| formula | symmetry | case | expt. | functional | remark | result |
|---|---|---|---|---|---|---|
| copper zinc tin sulfide (Cu2ZnSnS4) | Ama2, No. 40 | +2.4% uniaxial strain along [100] | - | PET-OMat-S (machine-learned potential) | - | strain-induced change in total energy 2.164 meV atom⁻¹; applied uniaxial stress (σ > 0 for tension) 1.422 GPa |
| C1 Se2 | Pbcn, No. 60 | at 6 GPa | - | DFT (LDA) | - | electron effective mass 0.59 m_e |
| YBiC3N6 | Cm | - | - | DFT-PBEsol | - | direction-averaged hole mass mh (harmonic mean) 0.334 m_e; median optical excitation energy 5.159 eV |
| Nb-Mo compound Nb7Mo | P4/mmm, No. 123 | - | - | GFN1-xTB (tight binding) | - | single-crystal elastic constant C44 48.76 GPa; Voigt-Reuss-Hill Poisson ratio ν_VRH 0.332; vL (polycrystal) 4.478 km/s; speed of sound (shear waves, polycrystal) 2.244 km/s; elastic Debye temperature θD 283.0 K |
| As3 Sb1 Te6 | P21/m, No. 11 | - | - | DFT-r2SCAN | - | volume per atom 33 Å3/atom |
| rubidium sodium manganese oxide (RbNa2MnO4) | I-4, No. 82 | - | - | DFT-PBEsol | - | largest local magnetic moment (spin contribution) 1.592 μ_B |
| Ba-Sr-Au-Sn compound BaSrAu2Sn | Cm, No. 8 | - | - | PET-MAD-S 1.6 (machine-learned potential) | - | bulk modulus 46 GPa |
| C16H8N2 | P-1 | at 2 GPa | C16H8N2 (P-1) at ambient pressure: volume = 10.38 Å³/atom (103 K, diffraction) | PET-OMat-S+D3(BJ) (machine-learned potential) | - | volume per atom 9 Å3/atom |
| C12H12Cl4N2Ni | P-1, No. 2 | - | - | r2SCAN+D3(BJ) | - | volume per atom 11 Å3/atom |
| WNbSeTe3 | P3m1 | - | - | rev-vdW-DF2 | doubtful | calculated Eg 0.0 eV |
| Cd3 Hg1 S3 Se1 | P4/mmm, No. 123 | - | - | DFT-PBEsol | - | single-crystal elastic constant C33 144.6 GPa; single-crystal elastic constant C44 28.94 GPa; Voigt-Reuss-Hill Poisson ratio ν_VRH 0.319; vL (polycrystal) 4.166 km/s; speed of sound (shear waves, polycrystal) 2.146 km/s; elastic Debye temperature θD 261.0 K |
| Nb-Zn-In compound Nb3ZnIn2 | P4/mmm, No. 123 | - | - | DFT-PBEsol | doubtful | density of electronic states g(E) within roughly 0.2 eV on either side of the Fermi level 0.385 states/eV per atom |
| copper tantalum vanadium telluride (Cu6TaVTe8) | P-4m2, No. 115 | +2% biaxial strain in the (110) plane | - | MACE-MPA-0 (machine-learned potential) | - | volume per atom 28 Å3/atom |
| Ge1 O1 Ti3 | Cmcm, No. 63 | on the lattice of Zr3GeO | - | DFT-r2SCAN | - | calculated Eg 0.0 eV |
| Sc3Y2Ga2N7 | R3m | on the lattice of Sc3In2Ga2N7 | - | GW (G₀W₀@r2SCAN) | - | calculated min. direct gap 1.699 eV |
| Pt2 Se3 Te3 V1 | P31m, No. 157 | - | - | PBEsol+DMFT | - | calculated Eg 0.0 eV |